CsErS2 [R-3m] was studied in r²SCAN+rVV10, where its volumetric mass density equals 5.41 g cm⁻³ and its energy relative to the most stable decomposition products equals -85 meV per atom. Within r²SCAN, La3RuIn [Ama2] (no spin) is found to have a calculated band gap of 0.00 eV. Ga2Te3 [Cc] was studied in HSE06+D3, where its magnetic moment per atom equals 0.00 μB/atom. The (100) face of YCuSb2 [P4/nmm] was studied in GGA-PBEsol, where its work function equals 4.17 eV. Within r²SCAN+U, Li2VF4 [Imma] is found to have a volumetric mass density of 3.16 g cm⁻³ and an energy relative to the most stable decomposition products of 28 meV per atom. MgAs2 [P2_1/c] was studied in r²SCAN+rVV10, where its volumetric mass density equals 3.64 g cm⁻³, its energy relative to the most stable decomposition products equals 87 meV per atom and its crystal binding energy relative to isolated atoms equals 3.02 eV atom⁻¹. Y3Al [P63/mmc] was studied in r²SCAN, where its median-to-maximum ratio of the plasma frequencies along the three principal axes equals 1, its planar-surface αs equals 45 %, its T_vis (daylight, 200 nm thick film) equals 0.00 %, its plasmonic figure of merit −ε′/ε″ at 555 nm equals 0.08, its R(555 nm) equals 51 % and its reflectance difference between polarizations at 555 nm equals 1 points. Within r²SCAN, strontium indate [Pnma] is found to have an optical dielectric constant of 4.17. Mn4Fe3Al [R-3m] was studied in r²SCAN, where its B0 equals 73 GPa. silicon diselenide [Fdd2] (gap: HSE06, wavelength: 589, thickness: 500) was studied in r²SCAN, where its calculated Kane energy EP of the lowest direct interband transition equals 0.00 eV. Within r²SCAN, the (100) surface of CsY(SeO3)2 [Pa-3] is found to have an E_surf of 0.57 J/m2. Within HSE, Sc3GaO6 [Ia-3] is found to have a calculated smallest direct gap of 4.43 eV, a calculated band gap in the presence of spin-orbit coupling of 4.42 eV, a volumetric mass density of 4.39 g cm⁻³ and an energy relative to the most stable decomposition products of 44 meV per atom. Within r²SCAN+U, VSbO5 [C2/c] is found to have an average volume per atom of 14.4 Å^3/atom. tokyoite (Ba2MnV2O8(OH)) was studied in r²SCAN+U, where its formation energy per atom equals -2.64 eV atom⁻¹. In experiments on CoTi2O5 (Cmcm), the thermal conductivity is 3.045 W/(m K) (polycrystal, 295 K, transient plane source). Within Boltzmann equation in r²SCAN+U, pseudobrookite-type cobalt dititanate (remark: without scattering by spins) is found to have a ratio of maximum to minimum directional lattice thermal conductivity at 300 K from the Boltzmann transport equation with r2SCAN+U of 1.12, a lattice thermal conductivity along the least conductive direction at 300 K (BTE, r2SCAN+U) of 8.32 W m-1 K-1 and a κl,avg at T = 300 K from r²SCAN+U of 8.70 W m-1 K-1. Within r²SCAN, the (110) surface of Ni2MnAl [Fm-3m] is found to have an E_surf of 1.89 J/m2. Pr3As2S [Immm] was studied in phonons alone in r²SCAN, at 300 K, where its electronic mean free path ℓ at T = 300 K from r²SCAN, with any spin–orbit coupling correction included equals 11.4 nm and its r2SCAN electron-phonon resistivity at 300 K, SOC-corrected where applicable equals 21.31 μΩ cm. Within HSE, NdPa2O6 [P-3m1] is found to have a volumetric mass density of 9.46 g cm⁻³ and an energy relative to the most stable decomposition products of 17 meV per atom. Within r²SCAN, BaMnTeO6 [P312] is found to have a lowest Γ-point optical vibrational wavenumber of 94 cm⁻¹. In experiments on MgSiO3 (enstatite, Pbca), the formation enthalpy is -3.2038 eV/atom (298.15 K). magnesium metasilicate [P-1] was studied in r²SCAN, where its formation energy per atom equals -3.03 eV atom⁻¹. Within HSE06 with spin-orbit coupling, Pt3Bi2S2 [I2_13] is found to have a HSE06+SOC band gap of 0.00 eV and a topological bandgap Eg,topo (HSE06) of 0.00 eV. Within HSE, TlV2Cl8 [P-1] is found to have a calculated band gap of 0.15 eV. K2Ag2In [Immm] was studied in r²SCAN, where its volumetric mass density equals 4.36 g cm⁻³, its energy relative to the most stable decomposition products equals 53 meV per atom, its crystal binding energy relative to isolated atoms equals 2.01 eV atom⁻¹ and its N(EF) equals 0.48 per eV per atom. Within r²SCAN, the (010) face of Sc2SiSe [Cmcm] is found to have a work function of 3.50 eV.